First-principles data

Crystal, Symmetry, System, experimental value, Method, Remark, Result
CO2, P42/mnm, -, "CO2 (Pa-3): volume = 14.82 Å³/atom (150 K, diffraction)", HSE06+D3, doubtful: two programs disagree under rVV10, cell volume per atom 15 Å³/atom
BaGa2B2O7, R32, -, -, HSE06 hybrid DFT, -, ΔHf -2.5 eV atom⁻¹
Ba4AgAuO6, Cmcm, at 15 GPa, Ba4AgAuO6 (Cmcm) at ambient pressure: volume = 18.22 Å³/atom (diffraction), DFT (PBEsol), -, cell volume per atom 15 Å³/atom
Ir2Ni4In2C, P4/mmm, -, -, MACE-MPA-0 (machine-learned potential), -, lowest ω_opt(Γ) (< 0 if imaginary) 74.49 cm-1
Sc2Ga4AlInO12, C2, -1% uniaxial strain along [100], -, r2SCAN meta-GGA, doubtful, directional harmonic mean hole mass ⟨1/mh*⟩⁻¹ 2.405 mₑ
In4AlP4Sb, R3m, [0001] axis strained uniaxially by -1%, -, GFN1-xTB (tight binding), -, cell volume per atom 26 Å³/atom
LuRuZn4, F-43m, -, -, PET-OMAD-S (machine-learned potential), -, GH 58.91 GPa; aggregate Young's modulus Y (VRH) 153.6 GPa; single-crystal elastic constant C11 215.1 GPa; single-crystal elastic constant C12 87.66 GPa; single-crystal elastic constant C44 55.90 GPa; Poisson's ratio νH in the Hill approximation 0.303
Zr6CrAs2, P-62m, pressurized to 10 GPa, -, r2SCAN meta-GGA, -, volume strain εV -6.768 %
SrMoSe4, I41/amd, -, -, LAK, -, ΔHf -0.9 eV atom⁻¹
ZrNbSe2Te2, P3m1, -, -, PBEsol+DMFT, -, largest persistent d-electron local moment in the paramagnet 0.284 μ_B; largest equal-time local magnetic moment of any d shell 1.769 μ_B; quasiparticle mass renormalization 1.153
RuPtPdNi5, P4/mmm, -, -, PBEsol+SOC, -, calculated bandgap energy 0.0 eV
C10H8BCl2N2, P-1, pressurized to 1 GPa, -, HSE06+D3, -, first-shell N bond distance (max.) 1.513 Å; volume strain εV -6.825 %
Sc2NiAlO6, R3, -, -, r²SCAN+rVV10, -, calculated bandgap energy 0.0 eV
Mn2Co3Sn, P-3m1, on the lattice of Mn2Co3Ge, -, WC, -, total magnetic moment per atom 1.5 μ_B/atom
HfTiSnS6, R-3, "R-3-ordered, unlike-pair fraction 100%", -, DFT-LDA, doubtful: it includes the strain energy of another functional's geometry, total-energy difference E − E(ordered R3) 0.094 meV per atom
SeS2, P-3m1, -, -, HSE06+D3(BJ), -, calculated Eg (direct) 1.441 eV